Computed values

* NiAl (nickel monoaluminide) [C2/m, #12], under biaxial strain of -2% in the (010) plane: PET-MAD-S 1.6 (machine-learned potential) atomic volume 12.0 Å^3/atom [lab value: unstrained NiAl (Pm-3m): volume 11.96 Å³/atom (diffraction)]
* Ni2GaSb [Pmn2_1, #31], under biaxial strain of +2.4% in the (001) plane: PBE atomic volume 15.9 Å^3/atom
* ordered Cd0.5Hg0.25Zn0.25S [P3m1, #156], P3m1-ordered, unlike-pair fraction 30%: PET-OMat-S (machine-learned potential) atomic volume 24.8 Å^3/atom
* TiTaC2 [Pmm2, #25]: PET-OMAD-S (machine-learned potential) atomic volume 10.9 Å^3/atom